Calculated properties

Task: estimate the r²SCAN result for monoclinic AuAgTi₂ in P2/m (2:2 superlattice).
Answer: average bond length from Ag to its 12 closest atoms 2.893 Å and average bond length from Au to its 12 closest atoms 2.879 Å

Q: What does HSE06 give for tetragonal Bi₂HgZnSr₂Na₂ in P-4m2 (1:1 superlattice)?
A: The CBM effective mass is 0.18 m0.

Task: estimate the MGGAC result for trigonal LuYH₂ClI₃ in P3m1 (2:2 superlattice).
Answer: hole effective mass mh* harmonically averaged over directions 1.483 m0

Q: What does PET-OMat-S (machine-learned potential) give for monoclinic Sr₂Ba₂SeSTe₂ in Pm (2:2 superlattice)?
A: The formation energy from the elements is -1.88 eV per atom.

Task: estimate the optB86b-vdW result for L10 PtV.
Answer: volume per atom 14.0 Å³/atom
In the lab, it shows a volume of 14.08 Å³/atom (diffraction).

Q: What does HISS give for rhombohedral tungsten diboride (WB₂) in R-3m?
A: The volume per atom is 9.4 Å³/atom.
Experimentally, WB2 (P6/mmm) has a volume of 8.03 Å³/atom (diffraction).

Task: estimate the r²SCAN result for rhombohedral V₂SiGeO₄ in R-3m (2:2 superlattice).
Answer: density 4.876 g/cm3, average nearest-neighbour interatomic distance 1.934 Å, unit-cell parameter a 2.910 Å, cell parameter along the c axis 74.31 Å, average bond length from Ge to its 2 closest atoms 2.162 Å and average bond length from Si to its 2 closest atoms 1.799 Å

Task: estimate the PBEsol result for WNi3 in P4/mmm.
Answer: formation energy from the elements 0.04 eV per atom

Task: estimate the evGW@r2SCAN result for Mg3ZnSe2S2 in Cmm2 (1 + 1 superlattice).
Answer: photon energy at which the absorption coefficient reaches 10 μm⁻¹ 5.410 eV, spectral reflectance at 589 nm 11.91 %, refractive index n (λ = 589 nm) 2.054, extinction coefficient k at 589 nm 0.000, refractive index n (λ = 193 nm) 2.814 and extinction coefficient k at 193 nm 0.559

Task: estimate the HSE06+D3 result for orthorhombic silicon disulfide in Ibam.
Answer: calculated band gap 4.05 eV

Task: estimate the r²SCAN result for CrB-type YGe.
Answer: volume per atom 22.7 Å³/atom

Task: estimate the LDA result for hexagonal Ir₂Nb₂SiGe in P-6m2.
Answer: formation energy from the elements -0.67 eV per atom

Q: What does HSE06 give for orthorhombic lead(IV) sulfide (PbS₂) in Pnnm?
A: The calculated band gap is 1.20 eV.

Q: What does PBEsol give for CuPN2 in I-42d?
A: The volume per atom is 9.5 Å³/atom.

Task: estimate the PBEsol result for orthorhombic Ag₄Pd in Immm.
Answer: calculated band gap 0.00 eV

Task: estimate the PET-OMat-S (machine-learned potential) result for Zr6Si2BC in Amm2 (2 + 2 superlattice).
Answer: formation energy from the elements -0.74 eV per atom